Simulation summary

* Y2S2Te (P-3m1): r²SCAN direction-averaged hole mass m_h (harmonic mean) 0.410 m_e
* MgRuO4 (P2/c): MACE-MPA-0 (machine-learned potential) average volume per atom 11 A^3/atom
* YInGa2N4 (I-4), ε_biax = -2.4% in the (001) plane: GGA-PBEsol lowest zone-centre optic mode frequency (negative when imaginary) 139.4 cm⁻¹, orientationally averaged electronic relative permittivity ε_r,∞ 6.948, direction-averaged n(0) 2.636, refractive index difference n_e − n_o -0.027
* HfZrGe (P4/nmm): r²SCAN resistivity ρ at 300 K 38 μΩ·cm
* WNbFe (Imma): r²SCAN DOS within ~0.2 eV of E_F 0.750 states/eV per atom, spin polarization near the Fermi level -18.81 %, maximum local spin moment 1.962 μ_B
* LaTi2CoIr (Cmcm): GGA-PBEsol average volume per atom 18 A^3/atom
* SbAsO4 (I4_1md): MS-B86bl average volume per atom 13 A^3/atom; vs experiment: SbAsO4 (P21/m): volume 14.65 Å³/atom (diffraction)
* ScVO4 (Cmcm): r²SCAN modulus of rigidity (Hill average) 51.46 GPa, VRH-averaged elastic modulus E 130.2 GPa, relative total energy (I41/a phase taken as zero) -5.39 meV atom⁻¹, Poisson's ratio (Hill) 0.265, polycrystalline longitudinal elastic wave velocity v_l 6.903 km s⁻¹